Calculated properties

Compound  Symmetry  Case  measured  Method  Calculated smallest valence-to-conduction band gap at the same k-point [eV]
gold(I) bromide  P4₂/ncm  -  -  HSE06  2.209
SnPbBi₂O₆  Pmm2  -  -  PBE0  2.792
Au₂Rb₅CsGe₈  Pmm2  biaxially strained by -2.4% in the (001) plane  -  LAK  1.219
MoSeTe  R3m  -  -  PBE0@PBE  2.463
Al₃GaIn₂N₆  Cm  +3% shear deformation between [100] and [010]  -  PBEsol  1.606
SnZn₂SiO₆  R3  -  -  PBE0@PBE  5.107
Zn₃Hg₂CdS₆  Cm  -  -  PBEsol  0.713
HfMoO5  Pm  -3% biaxial strain in the (001) plane  -  PBE  1.565
Cd₃S₂Se  P3m1  -  -  PW91  0.558
sodium orthoantimonate  P4̄3n  -  -  PBEsol  2.267
SnSi₄C₅  P3m1  -  -  HSE06@PBE  3.402
indium monotelluride  P6₃/mmc  biaxially strained by -1.2% in the (0001) plane  InTe (P63/mmc): band gap 1.8 eV (film, 2 layers, scanning tunnelling spectroscopy)  HSE06  1.074
B₃AlN₂P₂  P3m1  -  -  PBE  0.717
wurtzite SiGe  P6₃mc  -  -  HSEsol+SOC  0.975
SnSi₃C₄  P4̄3m  uniaxial strain ε = +0.8% along [111]  -  GW (G0W0@PBE)  2.455
α-BiB3O6  C2  -  -  r2SCAN  4.964
cubic perovskite RbZnF3  Pm-3m  +1.5% shear strain between [110] and [001]  -  PBEsol  5.072
AlSc₃Y₂N₆  C2/m  at 10 gigapascals  -  HSE06+D3(BJ)  2.064
GeSi₅  Imm2  -  -  GW (G0W0@PBEsol)  1.519
MoWS₂Se₂  P6̄m2  biaxially strained by -4.5% in the (0001) plane  MoWS2Se2 (alloy, P63/mmc): optical gap 1.74 eV (nanostructure, UV-Vis absorbance)  HSE06@PBE  1.794
GeScInS₄  R3m  -  -  HSEsol  1.616
TiSiO4  F-43m  -  -  r2SCAN  4.827
Mg₂SSe  P4̄m2  biaxially strained by +1% in the (001) plane  -  PBEsol  2.711
alpha-germanium selenide  Pnma  biaxially strained by +1% in the (100) plane  unstrained GeSe (Pnma): smallest direct gap 1.15 eV (single crystal, room-temperature absorption)  HSE06@PBE  1.493